MACE-MPA-0 (machine-learned potential) gives Ge2ZrTiO6 (#160) a volume per atom of 14.0 Å^3/atom.
PBE predicts that body-centered cubic elemental tantalum (P = 10 GPa) has a volume per atom of 17.4 Å^3/atom. Measurements on Ta (Im-3m) at ambient pressure find a volume of 18.01 Å³/atom (diffraction).